Simulation summary

InKS2 in R-3m, -0.75% biaxial strain in the (0001) plane; PBEsol; frequency of the lowest Γ-point optical mode (negative values denote imaginary frequencies) 97.93 cm-1; mean high-frequency relative permittivity 5.606; zero-frequency electronic refractive index (directional average) 2.368; n_e − n_o -0.343
InAgTe2 in R-3m; PBEsol; frequency of the lowest Γ-point optical mode (negative values denote imaginary frequencies) 56.04 cm-1
HfZrNb4 in F-43m; PET-OMat-S (machine-learned potential); frequency of the lowest Γ-point optical mode (negative values denote imaginary frequencies) 106.6 cm-1
L12 TaRh3 in Pm-3m; PBE; electronic DOS in a window of about ±0.2 eV centered on the Fermi energy 0.517 states/eV per atom; ⟨v_F⟩ 5.399 10⁵ m/s
ZnMgSi2O6 in Cm, -1% uniaxial strain along [010]; PET-OMat-S (machine-learned potential); mean atomic volume 10.6 Å3/atom
Cr3CP in Cmcm; PBE; lattice parameter along the a axis 2.932 Å; unit cell dimension b 9.871 Å; cell length c 7.303 Å [observed: a = 3.051, b = 9.702, c = 7.295 Å (on the paper's own axes)]
ordered W0.5Mo0.5S2 in R3m, +1% biaxial strain in the (0001) plane; LDA; calculated direct gap E_g,dir 1.492 eV [observed: unstrained W0.5Mo0.5S2 (alloy, P63/mmc): smallest direct gap 1.86 eV (300 K, A exciton transition energy, exciton binding not added)]
LaGaO3 in I4/mcm; PBE; E_f -2.64 eV per atom
ordered AlSe0.5S0.5 in P-6m2, -2.25% biaxial strain in the (0001) plane; PET-OMAD-S+D3(BJ) (machine-learned potential); mean atomic volume 21.2 Å3/atom
PbO, 2D sheet; LAK; E_vac − E_CBM 1.81 eV
TaHfC2 in P4/mmm; PET-OMAD-S (machine-learned potential); elastic stiffness c44 128.0 GPa; Poisson's ratio ν_H in the Hill approximation 0.240; v_L (polycrystal) 5.959 km s⁻¹; S-wave velocity of the polycrystalline material 3.484 km s⁻¹; Debye characteristic temperature from elastic data 509.6 K
Mn2CaSb2 in P-3m1, -2.4% biaxial strain in the (0001) plane; PBE (remark: doubtful); electronic DOS in a window of about ±0.2 eV centered on the Fermi energy 0.364 states/eV per atom
CaSnPbCl6 in P312, +1.2% biaxial strain in the (0001) plane; PET-OMat-S (machine-learned potential); energy relative to the unstrained structure 0.938 meV per atom; mean in-plane normal stress in the tension-positive convention 0.389 GPa
Sn3Si4Ge7 in R3m, -1.6% biaxial strain in the (0001) plane; LDA; calculated VBM–CBM gap 0.00 eV
MoTaS3Se in P3m1; PBE+D3(BJ); density 6.703 g cm⁻³; average distance from each atom to its closest neighbor 2.456 Å; lattice parameter along the a axis 3.257 Å; cell length c 12.19 Å; average of the 6 shortest interatomic distances from the Ta site 2.510 Å
Co3NiLi2O8 in R3m, at 6 GPa; PBE; lattice parameter along the a axis 5.613 Å; cell length c 13.83 Å; density 4.983 g cm⁻³; average distance from each atom to its closest neighbor 1.859 Å; distance from lithium to the closest atom in its first coordination shell 1.877 Å; maximum first-shell bond length around lithium 1.994 Å
InS in P6_3/mmc; PBE+D3(BJ); mean atomic volume 26.4 Å3/atom [observed: InS (Pnnm): volume 23.29 Å³/atom (diffraction)]
AlB2As3 in P-6m2, at 0.5 GPa; PBE+D3(BJ); electronic DOS in a window of about ±0.4 eV centered on the Fermi energy 0.261 states/eV per atom
PtPdFe6 in P4/mmm; PBE; electronic DOS in a window of about ±0.2 eV centered on the Fermi energy 1.061 states/eV per atom; DOS spin polarization near E_F -58.06 %; maximum local spin moment 2.673 μ_B
arsenolamprite (As); r²SCAN+rVV10 (remark: doubtful: it relaxed to a cell whose proportions differ from the given one's by over 8%); calculated direct gap E_g,dir 0.016 eV [observed: band gap 0.29 eV (quoted from a scanning tunnelling study)]
SnInAu4 in C2; PBE (remark: doubtful: this method may have relaxed the cell to another structure than the given one); mean atomic volume 21.7 Å3/atom
ZnBeSTe in Cm, -1.6% biaxial strain in the (001) plane; MACE-MPA-0 (machine-learned potential); energy relative to the unstrained structure 3.144 meV per atom; mean in-plane normal stress in the tension-positive convention -1.501 GPa
V2MnSr3O9 in P1; PBE+U; net spin moment 0.33 μB per atom
Ru2IrNi in P3m1; PBE; electronic DOS in a window of about ±0.2 eV centered on the Fermi energy 1.046 states/eV per atom; ⟨v_F⟩ 3.860 10⁵ m/s; free-carrier plasma energy averaged over all directions 6.563 eV; bare in-plane plasma frequency ω_p,ab 6.816 eV; ħω_p,c 6.025 eV; mean ρ_0 × λ over crystal directions 6.095 10⁻¹⁶ Ω m²